Simulation summary

r2SCAN+D4 gives Cu4SI2 [C2] a density of 5.88 g/cm^3 and an E_hull (compound itself excluded from the hull) of 49 meV per atom. HSE predicts that tetragonal BaLi2Se4Ti [I-42m, No. 121] has a calculated bandgap energy of 2.54 eV. r²SCAN gives tetragonal CsMoNbO6 [P41, No. 76] a maximum longitudinal piezoelectric stress coefficient of 2.85 C/m², a highest longitudinal piezoelectric charge constant of 30.2 pC/N, a maximum longitudinal piezoelectric voltage coefficient of 125.7 mV m/N, a highest piezoelectric charge constant in shear of 48.5 pC/N, a hydrostatic piezoelectric charge coefficient of 23.9 pC/N and a maximum electromechanical coupling coefficient k_t² of 33.3 %. GGA-PBEsol predicts that Li2V8Au3H7 [Cmme] has a density of 8.65 g/cm^3 and a total density of states (TDOS) at EF of 0.46 per eV per atom. HSE06+D3 gives monoclinic F3GeK [P21/m, No. 11] a calculated direct gap Eg^dir of 4.95 eV, a density of 3.12 g/cm^3 and an E_hull (compound itself excluded from the hull) of 79 meV per atom. G0W0 from r2SCAN (with r2SCAN's spin-orbit coupling added) predicts that rhombohedral AgBiLi2Se3 [R3m, No. 160] has a smallest direct bandgap in single-shot GW (G₀W₀) with spin–orbit effects of 0.78 eV and a calculated ΔEg (direct minus fundamental, SOC-corrected G0W0) of 0.10 eV. r2SCAN+rVV10 predicts that trigonal C2PtRb2 [P-3m1, No. 164] has an E_hull (compound itself excluded from the hull) of -34 meV per atom. HSE predicts that cubic Cs2F6RhTl [Fm-3m, No. 225] has a calculated bandgap energy of 4.34 eV. HSE gives β-Ag2Te [P21/c, No. 14] a calculated bandgap energy of 0.00 eV. As measured, Ag2Te (P21/c) has a band gap of 0.05 eV. GGA-PBEsol gives antifluorite BBe2 a volume per atom of 7.9 A^3/atom. In the lab, it shows a volume of 8.49 Å³/atom (diffraction). r2SCAN+rVV10 predicts that monoclinic GeLi2O4Zn [Pc, No. 7] has a density of 4.21 g/cm^3, an E_hull (compound itself excluded from the hull) of -21 meV per atom and a cohesion energy of 4.62 eV atom⁻¹. r2SCAN+rVV10 predicts that tetragonal Nb4NiP [I422, No. 97] has a volume per atom of 15.5 A^3/atom. r²SCAN gives K2NaLi(SO4)2 [P3] a formation energy from the elements of -2.00 eV atom⁻¹. GGA-PBEsol gives ZrTi3Hg5 [I4mm] a formation energy from the elements of -0.15 eV atom⁻¹. HSE gives orthorhombic GaLiO4Rb4 [I222, No. 23] a calculated direct gap Eg^dir of 4.48 eV. r²SCAN predicts that tetragonal AuBi2Cs2Rh2 [I4/mmm, No. 139] has a formation energy from the elements of -0.34 eV atom⁻¹. HSE predicts that KTh2V3O12 [Fddd] has a calculated bandgap energy of 4.54 eV. Boltzmann equation in r2SCAN, with H's mass set to 4 gives tetragonal BeH2 [I-42d, No. 122] (temperature: 300, mass of: H, mass: 4.0) a wave-like tunneling fraction of the lattice thermal conductivity at 300 K from the Boltzmann transport equation in r2SCAN with the mass of one element altered of 5 %, a four-phonon scattering fraction for heat-carrying modes at 300 K from the Boltzmann transport equation with r2SCAN and an altered atomic mass for one element of 32 %, a phonon MFP at 50% κL accumulation at 300 K from the r2SCAN BTE with the atomic mass of one element modified of 9.2 nm, a lattice thermal conductivity along the a axis at 300 K from the Boltzmann transport equation in r2SCAN with the atomic mass of one element changed of 9.52 W/(m·K), a κL along b at 300 K (r2SCAN, phonon BTE, modified mass for one element) of 9.52 W/(m·K) and a phonon thermal conductivity in the c direction at 300 K from the BTE with r2SCAN force constants and one element assigned a different mass of 7.46 W/(m·K). r2SCAN, from the Fermi surface gives hexagonal BRuTi [P-62m, No. 189] a mean plasma frequency of 2.47 eV. r²SCAN predicts that monoclinic Ba2O4Ti [C2/m, No. 12] has a density of 5.18 g/cm^3, an E_hull (compound itself excluded from the hull) of 11 meV per atom and a cohesion energy of 6.15 eV atom⁻¹. In experiments on Ba2O4Ti (P21/c), the density is 5.3 g/cm³ (pycnometric). HSE predicts that Li5BaF7 [P31c] has a calculated direct gap Eg^dir of 9.96 eV. r²SCAN gives tetragonal Pd3Ti [I4/mmm, No. 139] an electron-phonon resistivity at 300 K along the direction of highest conductivity of 8.43 micro-ohm cm, a ρ_max/ρ_min over crystal directions of 4.21, a r2SCAN electron-phonon resistivity at 77 K in the Ziman approximation of 1.60 micro-ohm cm, a temperature coefficient of the phonon-limited resistivity at 300 K in r2SCAN of 0.366 % per K, a r2SCAN Drude scattering time τ at 300 K of 38.9 fs and a r2SCAN plasma frequency of 3.34 eV. r²SCAN predicts that cubic GeIrLi2 [F-43m, No. 216] has a highest zone-centre vibrational wavenumber excluding the longitudinal-optical (LO) shift of 447 cm-1, a lowest optical phonon frequency of 170 cm-1 and a phonon ω_rms of 296 cm-1. r²SCAN predicts that CoSc(BO3)2 [R-3] has a magnetization M of 0.00 μB/atom.